Simulation summary

- NaLaRu2O6 [P4/mmm]: MACE-MPA-0 (machine-learned potential) (remark: without LO-TO splitting) top optical phonon 722 cm⁻¹
- mackinawite (FeS): r2SCAN+rVV10 (remark: without LO-TO splitting) top optical phonon 424 cm⁻¹
- RuNi2Ge6 [P-3m1]: PET-OMat-S (machine-learned potential) (remark: without LO-TO splitting) top optical phonon 221 cm⁻¹
- CdTe [Fm-3m], lattice parameters set to YbTe values: PET-OMat-S (machine-learned potential) (remark: without LO-TO splitting) top optical phonon 82 cm⁻¹ [expt.: unstrained CdTe (F-43m): highest zone-centre phonon = 141 cm⁻¹ (Raman scattering)]
- Se [P3_121], +2% [0001] uniaxial strain, lateral dimensions fixed: optB88-vdW (remark: without LO-TO splitting) top optical phonon 191 cm⁻¹ [expt.: unstrained Se (trigonal, P3121): highest zone-centre phonon = 237 cm⁻¹ (A1 mode, Raman scattering)]
- Cs2PbO3 [Cmc2_1]: DFT (PBEsol) (remark: without LO-TO splitting) top optical phonon 566 cm⁻¹
- CsLiCrO4 [F-43m], (111) in-plane biaxial strain of +3%, no out-of-plane cell relaxation: DFT (PBE) (remark: without LO-TO splitting) top optical phonon 896 cm⁻¹
- SnC8Si [Cm]: PET-OMat-S (machine-learned potential) (remark: without LO-TO splitting) top optical phonon 1119 cm⁻¹
- WSiC2 [P6_3mc]: PET-OMat-S (machine-learned potential) (remark: without LO-TO splitting) top optical phonon 759 cm⁻¹
- InGaAlAs3 [Cm]: MACE-MPA-0 (machine-learned potential) (remark: without LO-TO splitting) top optical phonon 328 cm⁻¹
- Sr3O2Se [P-3m1]: MACE-MPA-0+D3(BJ) (machine-learned potential) (remark: without LO-TO splitting) top optical phonon 361 cm⁻¹
- ordered AlTe0.5Se0.5 [R3m]: DFT-LDA (remark: without LO-TO splitting) top optical phonon 446 cm⁻¹
- TiSnS4 [P2/m]: rVV10 (remark: without LO-TO splitting) top optical phonon 329 cm⁻¹
- ScCu2AlO4 [P-3m1]: PBE+U+D3(BJ)-ATM (remark: without LO-TO splitting) top optical phonon 743 cm⁻¹
- WVO4 [P21/c], spins ferromagnetic: vdW-DF-cx (remark: doubtful; without LO-TO splitting) top optical phonon 752 cm⁻¹
- LaNi2Ge2 [I4/mmm], under uniaxial strain of +1% in the [001] direction: DFT-LDA (remark: without LO-TO splitting) top optical phonon 249 cm⁻¹
- tetragonal CsO2, under 6 GPa pressure: DFT (PBEsol) (remark: without LO-TO splitting) top optical phonon 1206 cm⁻¹ [expt.: CsO2 (I4/mmm) at ambient pressure: highest zone-centre phonon = 1136 cm⁻¹ (single crystal, Raman)]
- TaSe2 [P6_3/mmc], +1.5% equibiaxial strain in (0001): optB88-vdW (remark: without LO-TO splitting) top optical phonon 240 cm⁻¹
- In6AlAs5Sb2 [Cm]: PET-OMat-S (machine-learned potential) (remark: without LO-TO splitting) top optical phonon 320 cm⁻¹
- WGe2 [I4/mmm], at 4.5 GPa: DFT (PBEsol) (remark: without LO-TO splitting) top optical phonon 278 cm⁻¹
- ordered Cd0.5Hg0.5Se0.25Te0.75 [Pmm2]: Stillinger-Weber (force field) (remark: without LO-TO splitting) top optical phonon 228 cm⁻¹
- K4ZnSb2 [C222_1]: PET-OMat-S (machine-learned potential) (remark: without LO-TO splitting) top optical phonon 282 cm⁻¹
- NbS2, sheet, on the lattice of NbSe2: AM05 (remark: without LO-TO splitting) top optical phonon 370 cm⁻¹
- 1T-TiSe2 [P-3m1], at 1.5 GPa: PBE+D3(BJ) (remark: without LO-TO splitting) top optical phonon 322 cm⁻¹